crystal	space group	case	method	result	measured
SrRh3Pb2	P6/mmm	-	r2SCAN	density 10.42 g/cc; ΔE vs. competing phases 34 meV/atom; cohesive energy of the solid 4.26 eV atom⁻¹; D(E_F) 0.42 per eV per atom	-
ScSiBO5	C2/c	-	r2SCAN	formation energy from the elements -3.1 eV atom⁻¹	-
VRu2Rh	Cmcm	treated as non-magnetic	r2SCAN	shear modulus G 131 GPa; Young's modulus of elasticity 340 GPa	-
CsTl2GaF6	F-43m	-	HSE06	total magnetic moment per atom 0.0 μB per atom	-
TiSnO3	R-3	-	HSE06	calculated E_gap 2.2 eV	band gap 1.82 eV (powder, diffuse reflectance)
antifluorite K2PtCl6	-	start: r²SCAN	GW (G0W0 from r2SCAN)	calculated E_gap 4.2 eV	-
CuZnTaSe4	I222	-	vdW-DF-cx	calculated difference between the minimum direct gap and the fundamental band gap of the freestanding monolayer 0.00 eV; IP of the freestanding monolayer 5.70 eV; vacuum-level shift from one side of a freestanding layer to the other 0.00 eV; calculated ΔE_g (free-standing 1L − bulk) 0.18 eV; net sheet magnetisation of a free-standing layer 0 μB per nm²	-
BaHgSnS4	Ama2	-	r2SCAN	density 4.85 g/cc; ΔE vs. competing phases -18 meV/atom; cohesive energy of the solid 3.55 eV atom⁻¹	BaHgSnS4 (phase not stated): density 4.96 g/cm³ (orthorhombic, experimental density)
As2TeSe2	R3m	-	r2SCAN+rVV10	density 5.84 g/cc; ΔE vs. competing phases 21 meV/atom; cohesive energy of the solid 2.88 eV atom⁻¹	-
PH3S	P2_1/c	-	r2SCAN+D4	density 1.50 g/cc	-
La2RhI2	R-3m	-	r2SCAN+rVV10	density 6.12 g/cc; ΔE vs. competing phases 53 meV/atom; cohesive energy of the solid 4.72 eV atom⁻¹; D(E_F) 0.61 per eV per atom	-
LaNb3O6	R32	-	derived from G0W0 with the Wannier-Mott model (from r2SCAN)	calculated absolute offset of the optical energy gap from 2.1 eV 0.42 eV	-
Cs4AgCl5	Amm2	-	r2SCAN+rVV10	average volume per atom 32 Å^3/atom	-
BaLaFe7	R-3m	-	r2SCAN	largest atomic magnetic moment 2.88 μ_B; spontaneous magnetization 1.29 T; spin polarization ratio at the Fermi energy (absolute value) 60 %; min(E_non-FM) − E_FM 43 meV per magnetic atom	-
Ag4Cu4O7	I-4m2	-	r2SCAN	average volume per atom 13 Å^3/atom	-
AlOCl	Pmmn	-	HSE06+D3	calculated direct band gap 7.75 eV; density 3.00 g/cc; ΔE vs. competing phases 14 meV/atom	density 2.6 g/cm³ (powder, X-ray density, X-ray diffraction)